Calculated properties

We ran HSE06 on a two-dimensional crystal of BN (biaxially strained in plane by +2%) and found that its computed minimum vertical band gap is 5.936 eV.
When InN₄ScY₂ (I4/mmm) is calculated with LDA (remark: doubtful: it includes the strain energy of another functional's geometry), the ΔE relative to the I4̄m2 configuration is -0.931 meV atom⁻¹.
When GeZrO4 (R-3m) is calculated with PBEsol, the formation energy is -2.2 eV per atom.
When AgCuInSn (Pm) (ε_biax = +2.4% in the (001) plane) is calculated with PET-MAD-S 1.6 (machine-learned potential), the atomic volume is 20 Å^3/atom.
We ran PBEsol on IrRu₅ (P6̄m2) (uniaxial strain ε = +1.6% along [11̄00]) (remark: doubtful: the k-mesh, or the interpolation on it, may be too coarse) and found that its electronic density of states near the Fermi level (within about 0.2 eV) is 0.811 states/eV per atom.
When Fe5Pt3Ni2 (P4/mmm) (at 2.5 GPa) is calculated with PBEsol, the electronic density of states near the Fermi level (within about 0.2 eV) is 0.702 states/eV per atom, the spin polarisation near the Fermi level is -43.53 % and the highest spin magnetic moment among all atomic sites is 2.746 Bohr magnetons.
We ran PBEsol on In2GaAlS6 (Cm) and found that its atomic volume is 22 Å^3/atom.
When SeTe₃TiW (P3m1) is calculated with rev-vdW-DF2, the minimum optical phonon frequency ω_min at the Γ point (imaginary modes negative) is 21.55 cm^-1.
We ran HSE06@PBE on ordered ZrS₁.₅Se₀.₅ (P3m1) and found that its computed minimum vertical band gap is 2.097 eV.
We ran PBEsol on CdZnO2 (P3m1) and found that its a-axis length is 3.385 Å, its unit-cell parameter c is 16.87 Å, its volumetric mass density is 6.242 g/cc, its avg. NN distance rNN is 2.048 Å, its shortest Zn–neighbor distance in the first coordination shell is 1.943 Å and its d_max from Zn to its first coordination shell is 2.033 Å.
We ran PBEsol on RuRhAl2 (P2/m) (P2/m order) and found that its atomic volume is 13 Å^3/atom.
When MoNbS₄ (P3̄m1) (+1.6% equibiaxial strain in (0001), other strain components zero) is calculated with r2SCAN+rVV10 (remark: doubtful: the average over energy may be far from the value at the Fermi level itself, and can even change the other way), the electronic density of states near the Fermi level (within about 0.4 eV) is 0.347 states/eV per atom.
We ran PBE on Mn₃Sn₅Tm₂ (Cmc2₁) and found that its a-axis length is 4.379 Å, its lattice parameter b is 26.91 Å and its unit-cell parameter c is 7.368 Å.
We ran PET-OMat-S (machine-learned potential) on Te (Pm3̄m) (+4.5% [110]/[001] shear strain) and found that its E(ε) − E(0) is 2.157 meV atom⁻¹ and its shear stress is 0.518 GPa.
When ordered InP₀.₅As₀.₅ (P4̄m2) is calculated with PBE, the computed minimum vertical band gap is 0.178 eV.
When NbSi₄TaV₂ (Pmmm) (P = 16 GPa) is calculated with PBEsol, the d_max from V to its first coordination shell is 2.878 Å and the volume change is -7.396 %.
We ran PBEsol on tetragonal O₃W (P4/ncc) and found that its atomic volume is 13 Å^3/atom. As measured, it has a volume of 13.74 Å³/atom (diffraction).
When GeN₂Zn (P6̄m2) (P = 12 GPa) is calculated with LDA (VWN), the electronic density of states near the Fermi level (within about 0.2 eV) is 0.286 states/eV per atom and the average Fermi velocity is 4.079 10⁵ m/s.
When Br₆PbRb₂Sr (P2₁/c) (uniaxial strain ε = -2.4% along [100]) is calculated with PBE, the atomic volume is 39 Å^3/atom.
When β-N₄Si₃ (P63 starting geometry) is calculated with PBE+D3, the structural energy difference relative to the P63/m form is 0.00 meV atom⁻¹.
When RuSi₂ (Fm3̄m) is calculated with PBE, the atomic volume is 15 Å^3/atom.
We ran PBEsol on Ba2ZnWO6 (Fm-3m) (+2.4% uniaxial strain along [110], other dimensions held) and found that its avg. NN distance rNN is 2.139 Å, its shortest O–neighbor distance in the first coordination shell is 1.935 Å and its d_max from O to its first coordination shell is 2.156 Å.
When ordered Sc₀.₅In₀.₅N (P4/mmm) is calculated with HSE06, the computed band gap is 1.8 eV.
We ran PBE0 on ordered Sn₀.₁₂₅Ge₀.₁₂₅Si₀.₇₅ (P4̄2m) (P = 3 GPa) and found that its computed minimum vertical band gap is 1.363 eV.